Relaxed structures from a DFT study of Sc on Sr's site in SrTiO3 (Pm-3m)

They can include metastable forms and reference structures, such as a clean host or a free molecule. Learned potentials proposed many of the starting structures, and made any amorphous part.

A periodic cell (O36ScSr11Ti12, charge +1), relaxed in r2SCAN with forces of up to 0.18 eV/Å left:
60
Lattice="3.9067 7.8133 3.9067 3.9067 3.9067 -7.8133 -3.9067 7.8133 -3.9067" pbc="T T T"
Ti 1.891 9.807 -9.806
Ti 1.89 13.637 -9.798
O 1.825 11.722 -9.711
Sr -0.036 11.701 -7.852
O 2.075 5.779 -7.817
Sr 3.862 7.784 -7.819
O 1.98 9.743 -7.8
Sr 3.865 11.716 -7.822
O 2.004 13.703 -7.794
Sr 3.861 15.65 -7.82
O 2.326 3.906 -6.055
Ti 1.912 5.86 -5.87
O -1.65 7.822 -5.885
O 1.793 7.787 -5.863
O 3.926 9.584 -5.858
Ti 5.783 9.694 -5.911
Ti 1.885 9.762 -5.908
O 0.015 9.94 -5.878
O 2.115 11.728 -5.868
O 0 13.509 -5.907
Ti 1.887 13.662 -5.901
Ti 5.784 13.741 -5.913
O 1.785 15.661 -5.869
O 3.96 6.096 -5.802
Ti -2.018 9.706 -5.823
O 3.919 13.855 -5.801
O 3.951 17.361 -5.823
O 5.679 11.723 -5.714
Sc 7.088 11.708 -4.172
Sr -0.028 11.689 -3.953
O 1.911 2.029 -3.897
O -1.834 5.841 -3.879
O 1.936 5.762 -3.926
Sr -0.036 7.812 -3.891
Sr 3.868 7.813 -3.902
O -1.873 9.783 -3.878
O 1.954 9.781 -3.908
O 5.931 9.851 -3.904
Sr 3.748 11.729 -3.913
O 1.862 13.684 -3.877
Sr 3.867 15.638 -3.914
Ti 1.896 5.828 -1.976
O 2.138 7.818 -1.994
Ti 1.891 9.754 -1.991
O 3.937 10.001 -1.97
O 3.951 13.458 -2.005
O -1.725 3.875 -1.936
O 1.758 3.891 -1.889
O 0.037 6.033 -1.901
O 0.035 9.602 -1.917
Ti 5.814 9.762 -1.942
O -1.711 11.755 -1.945
O 1.746 11.757 -1.93
Ti 1.881 13.717 -1.937
O 0.014 14.078 -1.744
O 2.045 5.914 0.028
Sr 3.882 7.805 -0.025
O 2.007 9.723 0.027
Sr 3.853 11.741 -0.01
O 3.921 9.384 2.102

A periodic cell (O36ScSr11Ti12, charge +1), relaxed in r2SCAN with forces of up to 0.13 eV/Å left:
60
Lattice="3.9067 7.8133 3.9067 3.9067 3.9067 -7.8133 -3.9067 7.8133 -3.9067" pbc="T T T"
Ti 1.879 9.813 -9.833
O 1.994 15.659 -9.615
O 0.017 9.743 -9.473
O 2.137 9.808 -7.78
Sr -0.014 11.732 -7.846
O 1.825 13.602 -7.795
O 3.922 5.892 -5.98
O -0.02 9.729 -6.004
O 3.944 13.634 -6.014
O 1.98 15.648 -5.967
Ti 1.987 5.827 -5.931
O 1.981 7.823 -5.88
Ti 1.924 9.747 -5.91
Ti -1.972 9.774 -5.899
Ti 1.918 13.659 -5.932
O 1.95 11.719 -5.768
O 1.927 3.926 -5.694
O -0.016 5.905 -5.673
O -2.061 7.806 -5.65
O 0 13.651 -5.724
O 3.937 9.791 -5.644
O 2.099 5.919 -3.884
Sr -0.023 7.829 -3.939
Sr 3.869 7.781 -3.937
O 1.795 9.727 -3.885
O -1.734 9.895 -3.857
O 6.253 10.02 -3.886
Sr 0.007 11.74 -3.936
Sr 3.917 11.715 -3.95
O 5.669 13.64 -3.872
O 2.116 13.775 -3.894
Sr 3.921 15.621 -3.944
O 3.959 9.769 -2.167
O -0.013 5.882 -2.134
O 0.011 13.789 -2.112
O 1.881 3.88 -2.003
Ti 1.892 5.856 -2.028
O -1.909 7.829 -1.955
Ti -1.984 9.734 -2.025
Ti 1.919 9.748 -2.006
Ti 5.883 9.801 -2.019
O 1.958 11.746 -1.971
Ti 2.017 13.641 -2.026
O -1.895 3.896 -1.913
O 1.969 7.811 -1.879
O 0.038 9.774 -1.764
O 0.002 1.777 -1.603
Sr 3.909 7.808 -0.16
Sr -0.039 3.871 -0.05
Sr 3.911 11.734 -0.05
O 1.782 5.785 0.015
Sr -0.03 7.808 -0.047
O 5.66 9.672 0.05
O 2.194 9.804 0.022
Sr -0.024 11.71 -0.028
O 1.648 13.7 0.02
Ti 1.88 5.798 1.875
Ti 1.932 9.789 1.894
O 2.076 7.807 1.961
Sc 3.844 7.582 3.164

A periodic cell (O36ScSr11Ti12, charge +1), relaxed in r2SCAN with forces of up to 0.18 eV/Å left:
60
Lattice="3.9067 7.8133 3.9067 3.9067 3.9067 -7.8133 -3.9067 7.8133 -3.9067" pbc="T T T"
O -0.009 10.031 -9.894
Ti 1.973 9.71 -9.743
Sr -0.018 11.69 -7.862
O 1.915 9.916 -7.843
O 1.94 13.506 -7.836
O 2.082 15.646 -6.052
O 2.055 7.825 -6.006
Ti 1.992 5.79 -5.922
O 3.888 5.769 -5.873
O -0.045 9.588 -5.875
Ti 1.911 9.72 -5.857
O 3.895 13.532 -5.901
Ti 1.967 13.628 -5.935
O -0.044 6.038 -5.844
Ti -2 9.738 -5.841
O 3.907 9.883 -5.844
O 5.69 15.656 -5.772
O 5.758 7.831 -5.692
O 1.822 11.716 -5.735
O 1.948 5.994 -3.918
Sr -0.001 7.784 -3.931
Sr 3.873 7.763 -3.942
O 1.915 9.626 -3.933
O -1.932 10.007 -3.915
O 6.011 10.045 -3.933
Sr -0.003 11.707 -3.932
Sr 3.943 11.666 -3.946
O 5.795 13.579 -3.922
O 1.938 13.865 -3.909
Sr 3.934 15.59 -3.945
O 1.958 17.391 -3.925
O -1.868 7.83 -2.179
O 2.059 3.898 -2.117
O 3.924 9.642 -2.052
O 2.059 11.726 -2.111
Ti 2.014 13.614 -2.051
O -0.022 2.162 -1.998
O -0.027 5.753 -1.995
Ti 1.983 5.827 -2.022
O 3.906 5.965 -1.969
Ti -1.987 9.689 -2.035
Ti 1.933 9.715 -1.975
Ti 5.846 9.737 -1.964
O -0.002 9.848 -1.971
O -0.01 13.597 -1.879
O 1.852 7.8 -1.845
O 5.666 11.745 -1.787
O 1.616 15.627 -1.635
Sc 0.144 14.872 -0.156
Sr -0.017 3.863 -0.022
O 1.948 5.715 -0.003
Sr 0.003 7.774 -0.029
Sr 3.888 7.787 -0.032
O 1.978 9.879 -0.04
Sr -0.002 11.566 -0.033
Sr 3.873 11.711 -0.009
O 1.799 13.565 -0.019
O 2.099 7.834 1.815
Ti 1.906 5.789 1.894
Ti 1.989 9.691 1.944

A periodic cell (O78ScSr25Ti26, charge +1), relaxed in r2SCAN with forces of up to 0.11 eV/Å left:
130
Lattice="11.72 3.9067 0 0 11.72 -3.9067 3.9067 0 11.72" pbc="T T T"
O 7.863 9.584 -1.981
Ti 1.931 9.774 -1.99
Ti 9.77 9.793 -1.956
O 6.08 11.722 -1.961
O 9.632 11.742 -1.959
O 7.881 13.875 -1.961
O 2.166 7.798 -1.937
O 5.736 7.807 -1.926
Ti 5.856 9.765 -1.941
O 3.966 9.922 -1.896
O 11.747 9.945 -1.924
O 1.875 11.718 -1.91
O 11.782 13.463 -1.929
Ti 9.771 13.685 -1.942
O 2.081 1.991 0.028
O 5.894 1.967 0
Sr 3.903 3.899 0.02
Sr 7.708 3.902 0.008
O 5.893 5.848 0.001
O 9.87 5.78 -0.004
O 2 5.856 0.012
Sr 3.918 7.821 -0.006
Sr 7.805 7.838 0.012
Sr 11.738 7.801 0.015
O 1.974 9.753 0.019
O 5.947 9.778 0.014
O 9.762 9.754 -0.003
Sr 3.927 11.713 0.007
Sr 7.822 11.725 0.03
Sr 11.754 11.715 0.014
O 9.807 13.776 -0.014
O 10.148 3.907 1.743
Ti 1.926 1.914 1.919
O 7.875 5.676 1.938
O 9.661 7.791 1.942
O 3.942 9.632 1.923
O 11.746 9.632 1.936
Ti 1.978 9.751 1.906
O 9.917 11.728 1.897
O 3.966 1.806 2
Ti 5.851 1.945 1.974
O 2.144 3.918 1.979
O 5.756 3.909 1.969
Ti 1.972 5.827 1.956
Ti 5.87 5.859 1.961
Ti 9.78 5.866 1.963
O 3.946 6.008 1.968
O 11.782 6.058 1.982
O 1.85 7.819 1.994
O 6.045 7.808 1.961
Ti 5.876 9.772 1.97
Ti 9.782 9.78 1.951
O 7.842 9.887 2.016
O 2.114 11.72 1.953
O 5.771 11.719 1.972
O 7.842 13.551 1.986
Ti 9.787 13.694 1.974
O 11.752 13.805 1.988
O 5.927 1.942 3.92
O 1.983 1.967 3.927
Sr 3.929 3.891 3.901
Sr 11.748 3.902 3.879
O 9.805 5.756 3.888
O 1.963 5.86 3.922
O 5.914 5.874 3.909
Sr 3.93 7.787 3.872
Sr 7.822 7.83 3.918
Sr 11.75 7.819 3.904
O 5.8 9.765 3.941
O 9.834 9.791 3.896
Sr 3.928 11.72 3.897
Sr 7.835 11.721 3.906
Sr 11.714 11.693 3.882
O 9.813 13.635 3.91
O 13.78 13.72 3.94
Sr 7.797 3.912 3.953
O 3.937 2.086 5.843
O 3.937 5.708 5.839
Ti 13.695 5.836 5.814
O 9.954 7.804 5.803
O 7.851 9.589 5.826
Ti 13.634 13.603 5.807
Ti 5.872 1.962 5.882
O 6.022 3.91 5.873
O 9.656 3.911 5.92
O 11.754 5.724 5.89
Ti 5.862 5.895 5.864
Ti 9.784 5.864 5.873
O 7.839 6.023 5.861
O 5.679 7.841 5.87
O 13.56 7.815 5.903
Ti 13.684 9.738 5.859
Ti 5.848 9.829 5.896
Ti 9.751 9.769 5.859
O 11.763 9.933 5.885
O 6.188 11.724 5.854
O 9.638 11.717 5.882
O 13.917 11.744 5.878
O 11.768 13.493 5.86
Ti 9.726 13.677 5.864
O 3.946 10.168 6.065
O 5.818 1.95 7.846
Sr 3.943 3.939 7.771
Sr 7.801 3.907 7.817
Sr 11.732 3.905 7.8
O 13.771 5.819 7.846
O 5.878 5.86 7.82
O 9.797 5.898 7.817
Sr 3.925 7.836 7.826
Sr 7.821 7.822 7.819
Sr 11.702 7.837 7.783
O 5.999 9.731 7.839
O 9.783 9.737 7.811
O 13.732 9.78 7.822
Sr 7.819 11.716 7.848
Sr 11.702 11.704 7.815
O 13.771 13.758 7.811
O 9.978 3.91 9.736
Ti 13.638 5.932 9.715
Ti 5.834 1.913 9.805
O 7.853 2.141 9.75
O 5.668 3.88 9.776
O 7.841 5.668 9.766
Ti 5.848 5.867 9.775
Ti 9.739 5.86 9.768
O 11.767 6.046 9.77
O 13.931 7.796 9.774
O 13.515 3.91 9.904
O 3.945 1.555 9.962
Sc 14.924 3.904 11.439

A periodic cell (O36ScSr11Ti12, charge +1), relaxed in HSE06 with forces of up to 0.15 eV/Å left:
60
Lattice="3.9067 7.8133 3.9067 3.9067 3.9067 -7.8133 -3.9067 7.8133 -3.9067" pbc="T T T"
Ti 1.873 9.815 -9.82
Ti 1.874 13.63 -9.805
O 1.873 11.724 -9.697
Sr -0.054 11.702 -7.85
O 2.07 5.774 -7.813
Sr 3.851 7.778 -7.83
O 1.991 9.747 -7.791
Sr 3.865 11.713 -7.824
O 1.997 13.703 -7.787
Sr 3.851 15.658 -7.833
O 2.301 3.907 -6.052
Ti 1.892 5.857 -5.871
O -1.655 7.825 -5.884
O 1.829 7.784 -5.865
Ti 5.768 9.684 -5.916
Ti 1.873 9.761 -5.922
O 0.034 9.915 -5.882
O 2.097 11.731 -5.865
O 0.016 13.54 -5.891
Ti 1.869 13.658 -5.912
Ti 5.766 13.75 -5.92
O 1.816 15.669 -5.874
O 3.981 6.065 -5.818
O 3.938 9.605 -5.849
Ti -2.027 9.691 -5.816
O 3.928 13.84 -5.812
O 3.97 17.391 -5.817
O 5.697 11.725 -5.711
Sc 7.045 11.707 -4.178
Sr -0.031 11.687 -3.958
O 1.914 2.025 -3.898
O 1.956 5.762 -3.921
O -1.834 5.85 -3.87
Sr -0.027 7.808 -3.901
Sr 3.848 7.801 -3.907
O -1.849 9.78 -3.874
O 1.952 9.784 -3.897
O 5.948 9.855 -3.904
Sr 3.725 11.734 -3.908
O 1.879 13.693 -3.868
Sr 3.852 15.637 -3.919
Ti 1.882 5.818 -1.975
O 2.116 7.821 -1.992
Ti 1.873 9.746 -1.999
O 3.948 9.98 -1.974
O 3.968 13.479 -1.992
O -1.741 3.87 -1.933
O 1.792 3.892 -1.889
O 0.055 6.003 -1.908
O 0.048 9.631 -1.903
Ti 5.787 9.762 -1.94
O -1.729 11.76 -1.942
O 1.771 11.764 -1.924
Ti 1.863 13.717 -1.944
O 0.035 14.063 -1.753
O 2.036 5.913 0.032
Sr 3.867 7.803 -0.026
O 2.019 9.722 0.037
Sr 3.84 11.74 -0.018
O 3.945 9.405 2.112

A periodic cell (O36ScSr11Ti12, net moment 1 μB), relaxed in HSE06:
60
Lattice="3.9067 7.8133 3.9067 3.9067 3.9067 -7.8133 -3.9067 7.8133 -3.9067" pbc="T T T"
Ti 1.879 9.811 -9.813
Ti 1.878 13.639 -9.807
O 1.84 11.707 -9.692
Sr -0.04 11.722 -7.859
O 2.041 5.778 -7.814
Sr 3.849 7.764 -7.815
O 2.002 9.728 -7.789
Sr 3.861 11.723 -7.819
O 1.991 13.696 -7.779
Sr 3.852 15.659 -7.832
O 2.339 3.912 -6.069
Ti 1.895 5.853 -5.859
O -1.627 7.744 -5.896
O 1.793 7.783 -5.872
Ti 5.766 9.691 -5.898
Ti 1.866 9.765 -5.919
O 0.027 9.942 -5.904
O 2.115 11.719 -5.88
O 0.013 13.529 -5.886
Ti 1.869 13.665 -5.898
Ti 5.788 13.747 -5.918
O 1.805 15.658 -5.887
O 3.965 6.09 -5.81
O 3.93 9.582 -5.832
Ti -2.014 9.725 -5.816
O 3.937 13.854 -5.834
O 3.975 17.358 -5.824
O 5.669 11.726 -5.722
Sc 7.033 11.727 -4.191
O -1.84 5.826 -3.868
O 1.952 5.774 -3.934
Sr -0.043 7.825 -3.89
Sr 3.839 7.799 -3.889
O 1.921 9.778 -3.908
O 5.97 9.87 -3.928
Sr -0.029 11.704 -3.942
Sr 3.727 11.734 -3.908
O 1.895 13.663 -3.9
Sr 3.859 15.628 -3.925
O -1.83 9.78 -3.814
Ti 1.874 5.82 -1.957
O 2.137 7.832 -1.987
Ti 1.873 9.764 -1.994
O 3.95 9.988 -2.013
O 3.974 13.426 -1.986
O -1.71 3.865 -1.933
O 1.768 3.951 -1.884
O 0.044 6.043 -1.912
O 0.048 9.611 -1.868
Ti 5.794 9.772 -1.927
O 1.765 11.72 -1.931
O -1.722 11.77 -1.934
Ti 1.878 13.763 -1.931
O 0.028 14.059 -1.779
O 5.823 9.846 -0.063
O 2.024 5.927 0.039
Sr 3.87 7.809 -0.017
O 2.053 9.73 0.036
Sr 3.848 11.736 -0.02
O 3.91 9.355 2.152

A periodic cell (O36ScSr11Ti12, charge +1), relaxed in DD-RSH-CAM with forces of up to 0.17 eV/Å left:
60
Lattice="3.9067 7.8133 3.9067 3.9067 3.9067 -7.8133 -3.9067 7.8133 -3.9067" pbc="T T T"
Ti 1.881 9.811 -9.815
Ti 1.882 13.633 -9.801
O 1.896 11.723 -9.702
Sr -0.047 11.699 -7.854
O 2.075 5.755 -7.817
Sr 3.848 7.771 -7.839
O 1.993 9.748 -7.789
Sr 3.85 11.716 -7.837
O 1.987 13.7 -7.782
Sr 3.841 15.66 -7.838
O 2.276 3.904 -6.052
Ti 1.905 5.855 -5.872
O -1.678 7.826 -5.881
O 1.85 7.782 -5.867
O 3.938 9.624 -5.854
Ti 5.764 9.69 -5.913
Ti 1.88 9.762 -5.92
O 0.038 9.895 -5.877
O 2.079 11.735 -5.856
O 0.016 13.561 -5.886
Ti 1.873 13.663 -5.905
Ti 5.766 13.744 -5.918
O 1.831 15.67 -5.875
O 3.982 6.042 -5.821
Ti -2.02 9.694 -5.816
O 3.93 13.82 -5.818
O 3.972 17.413 -5.821
O 5.724 11.724 -5.72
Sc 7.026 11.703 -4.175
Sr -0.036 11.685 -3.954
O 1.923 2.012 -3.906
O -1.844 5.846 -3.869
O 1.96 5.774 -3.923
Sr -0.036 7.809 -3.899
Sr 3.842 7.797 -3.906
O -1.855 9.779 -3.877
O 1.952 9.786 -3.896
O 5.953 9.87 -3.91
Sr 3.727 11.736 -3.903
O 1.89 13.692 -3.866
Sr 3.85 15.642 -3.918
Ti 1.886 5.818 -1.972
O 2.093 7.822 -1.983
Ti 1.877 9.748 -1.995
O 3.951 9.955 -1.975
O 3.978 13.501 -1.985
O -1.767 3.862 -1.937
O 1.819 3.891 -1.897
O 0.055 5.98 -1.912
O 0.048 9.653 -1.908
Ti 5.795 9.761 -1.942
O -1.761 11.769 -1.939
O 1.795 11.766 -1.928
Ti 1.87 13.723 -1.937
O 0.031 14.044 -1.755
O 2.021 5.907 0.037
Sr 3.866 7.803 -0.022
O 2.008 9.731 0.041
Sr 3.841 11.742 -0.017
O 3.946 9.423 2.114

A periodic cell (O36ScSr11Ti12, net moment 1 μB), relaxed in DD-RSH-CAM with forces of up to 0.16 eV/Å left:
60
Lattice="3.9067 7.8133 3.9067 3.9067 3.9067 -7.8133 -3.9067 7.8133 -3.9067" pbc="T T T"
Ti 1.888 9.813 -9.808
Ti 1.884 13.636 -9.798
O 1.866 11.71 -9.685
Sr -0.036 11.723 -7.856
O 2.04 5.769 -7.81
Sr 3.853 7.767 -7.815
O 1.997 9.735 -7.797
Sr 3.851 11.723 -7.827
O 1.985 13.69 -7.771
Sr 3.85 15.657 -7.838
O 2.316 3.91 -6.071
Ti 1.9 5.855 -5.86
O -1.645 7.726 -5.895
O 1.814 7.782 -5.873
Ti 5.766 9.693 -5.899
Ti 1.87 9.765 -5.916
O 0.03 9.922 -5.902
O 2.094 11.722 -5.874
O 0.014 13.559 -5.883
Ti 1.879 13.669 -5.894
Ti 5.795 13.743 -5.92
O 1.83 15.66 -5.886
O 3.961 6.064 -5.801
O 3.925 9.601 -5.835
Ti -2.011 9.729 -5.818
O 3.936 13.837 -5.834
O 3.981 17.378 -5.827
O 5.679 11.722 -5.729
Sc 7.024 11.729 -4.2
O -1.845 5.822 -3.873
O 1.954 5.785 -3.928
Sr -0.05 7.828 -3.895
Sr 3.841 7.796 -3.884
O 1.921 9.777 -3.909
O 5.97 9.878 -3.933
Sr -0.03 11.702 -3.941
Sr 3.724 11.736 -3.905
O 1.901 13.659 -3.897
Sr 3.86 15.631 -3.922
O -1.835 9.794 -3.794
Ti 1.883 5.822 -1.959
O 2.11 7.838 -1.98
Ti 1.881 9.766 -1.992
O 3.951 9.963 -2.018
O 3.975 13.441 -1.979
O -1.729 3.864 -1.935
O 1.793 3.967 -1.882
O 0.042 6.025 -1.919
O 0.046 9.633 -1.869
Ti 5.804 9.767 -1.933
O 1.788 11.72 -1.937
O -1.752 11.77 -1.923
Ti 1.879 13.755 -1.927
O 0.025 14.029 -1.791
O 5.829 9.848 -0.077
O 2.016 5.928 0.041
Sr 3.869 7.801 -0.021
O 2.048 9.73 0.036
Sr 3.846 11.743 -0.03
O 3.893 9.36 2.152
